Calculated properties

Sc2W3Os2Ir [P4/mmm] was studied in r²SCAN, where its volume per atom equals 16.0 Å³/atom.
Within r2SCAN+rVV10, K2NiAs2 (potassium nickel arsenide) [Cmcm] is found to have a volume per atom of 26.9 Å³/atom. When it is measured, the volume is 26.32 Å³/atom (diffraction).